Task: estimate the HSE06 result for KAs4O6Br (space group P6/mmm, No. 191).
Answer: calculated smallest direct band-gap energy E_g,dir 4.51 eV

Q: What does HSE06 give for CdInGaSe4 (space group I-4, No. 82)?
A: The calculated smallest direct band-gap energy E_g,dir is 1.80 eV.

Q: What does r2SCAN+rVV10 give for RbNa2Bi (space group Pmmn, No. 59)?
A: The calculated smallest direct band-gap energy E_g,dir is 0.27 eV.

Task: estimate the HSE06 result for Ca(OH)F (space group Pnma, No. 62).
Answer: calculated smallest direct band-gap energy E_g,dir 6.68 eV

Q: What does HSE06 give for K2Sc2Se3S (space group R3m)?
A: The calculated smallest direct band-gap energy E_g,dir is 3.01 eV.

Q: What does HSE06 give for ordered K0.4Na0.6AuH3 (space group I4/mmm, No. 139)?
A: The calculated smallest direct band-gap energy E_g,dir is 1.33 eV.

Task: estimate the HSE06 result for Rb6Zn2O5 (space group C2/m, No. 12).
Answer: calculated smallest direct band-gap energy E_g,dir 2.98 eV

Q: What does r2SCAN+U give for CsLiO (space group I4/mmm, No. 139)?
A: The calculated smallest direct band-gap energy E_g,dir is 1.87 eV.

Task: estimate the HSE06 result for rhombohedral cesium germanium triiodide.
Answer: calculated smallest direct band-gap energy E_g,dir 0.96 eV
Measurements on it find a band gap of 1.63 eV.

Q: What does r2SCAN+rVV10 give for Ba2CdO2F2 (space group I4/mmm, No. 139)?
A: The calculated smallest direct band-gap energy E_g,dir is 1.38 eV.

Q: What does HSE06 give for RbAlS2 (space group C2/c, No. 15)?
A: The calculated smallest direct band-gap energy E_g,dir is 4.32 eV and the calculated density is 2.50 g/cm^3.

Task: estimate the HSE06 result for K5AgBi2 (space group R-3m).
Answer: calculated smallest direct band-gap energy E_g,dir 0.97 eV